formula; space group; case; theory; remark; result; observed
CsCl-type RuSc; -; (110) surface, t_film = 6.7 Å; PET-OMAD-S (machine-learned potential); -; specific surface energy 2.07 J/m^2; -
CoFe; Cmmm; (100) surface, 8.3 Å film; DFT (PBE); -; magnetic moment per atom 2.23 Bohr magnetons per atom; -
GeSiSn₂; P3m1; neutral silicon-on-tin antisite defect (next to 3 Ge and 1 Si), periodic cell with 32 atoms; rev-vdW-DF2; -; density of states within about 0.4 eV of the Fermi energy 0.158 states/eV per atom; -
As₄BVZn₂; I-4; silicon incorporated on the boron sublattice, substitution level 1/4; SevenNet-0 (machine-learned potential); -; substitutional energy -0.62 eV; -
L10 GaMn; P4/mmm; (110) surface, t_film = 15.3 Å; DFT (PBE); -; "mean nearest-neighbor separation 2.630 Å; film thickness measured between the outermost atomic centers 13.79 Å; smallest interatomic separation 2.612 Å"; -
GeMgMn; P4/nmm; -; r2SCAN meta-GGA; -; "density of states within about 0.2 eV of the Fermi energy 0.503 states/eV per atom; spin polarization near the Fermi level 2.94 %; largest on-site spin moment 3.228 μ_B"; ordered moment 3.3 μB (for Mn, give or take 0.1, if the moments lie in the basal plane, at 2 K, by neutron diffraction)
Cd₂PS₆Sb; -; neutral antimony-on-cadmium antisite defect in a sheet, periodic cell with 30 atoms; r2SCAN+D3(BJ); doubtful; electron work function 4.65 eV; -
As₂MnNiO₆; R3m; -; PET-OMat-S (machine-learned potential); -; cell volume per atom 12.8 Å^3/atom; -
cobalt ditelluride; Pnnm; -; AM05; -; density of states within about 0.4 eV of the Fermi energy 0.726 states/eV per atom; -
GeHf₂O₆; C222; nitrogen incorporated on the oxygen sublattice (next to 2 Hf), x_N = 4.17%; DFT (PBE); doubtful; largest on-site spin moment 0.526 μ_B; -
Si₃Sn; P3m1; phosphorus incorporated on the tin sublattice, substitution level 1/9; DFT-LDA; doubtful; "total spin magnetic moment of the cell 0.000 μ_B; largest on-site spin moment 0.000 μ_B"; -
γ-molybdenum monocarbide; P-6m2; (11-20) surface, t_film = 8.7 Å; DFT (PBE); -; specific surface energy 3.34 J/m^2; -
L12 Cu3Pd; Pm-3m; -; MEAM (force field); -; cell volume per atom 12.0 Å^3/atom; volume 12.56 Å³/atom (diffraction)
NbTaTe₄; P-6m2; -; PBE+D3(BJ); -; "a 3.608 Å; cell parameter along the c axis 13.53 Å"; -
GeHf₂O₈Ti; Cm; neutral hafnium vacancy defect (site 1 of 2), periodic cell with 36 atoms; DFT (PBEsol); -; "total spin magnetic moment of the cell 4 μ_B; largest on-site spin moment 0.399 μ_B"; -
PdPt₃Si₄; Pm; -; r2SCAN meta-GGA; -; density of states within about 0.4 eV of the Fermi energy 0.240 states/eV per atom; -
Br₅ClCo₂; Amm2; -; rev-vdW-DF2; -; cell volume per atom 24.6 Å^3/atom; -
Rh₂Si₂Th; I4/mmm; (100) surface, t_film = 8.1 Å; DFT (PBEsol); -; specific surface energy 2.02 J/m^2; -
CrP₂V; Imm2; (010) surface, t_film = 4.7 Å; CHGNet 0.3.0 (machine-learned potential); -; specific surface energy 1.73 J/m^2; -
AlInPSb; R3m; neutral phosphorus vacancy defect, periodic cell with 28 atoms; B3LYP; -; largest on-site spin moment 0.073 μ_B; -
ThCr2Si2-type Ir₂Si₂Y; -; (100) surface, t_film = 10.0 Å; DFT-LDA; -; "mean nearest-neighbor separation 2.475 Å; film thickness measured between the outermost atomic centers 8.430 Å; smallest interatomic separation 2.313 Å"; -
GeSiTi₂; C2/m; neutral silicon-on-titanium antisite defect, vs. pure elements, 28 atoms/cell; r2SCAN+rVV10; doubtful: it includes the strain energy of another functional's geometry; formation enthalpy 1.65 eV; -
ferroelectric LiTaO3; R3c; neutral O vacancy, 40-atom cell; HSE03; -; "calculated largest spacing between adjacent energy levels near the Fermi level 3.649 eV; calculated energy gap between occupied and unoccupied states 1.103 eV"; undoped LiTaO3 (R3c): band gap 4.7 eV
Sn2SiGeO8; P1; -; DFT-LDA; -; effective mass of electrons 0.54 m_0; -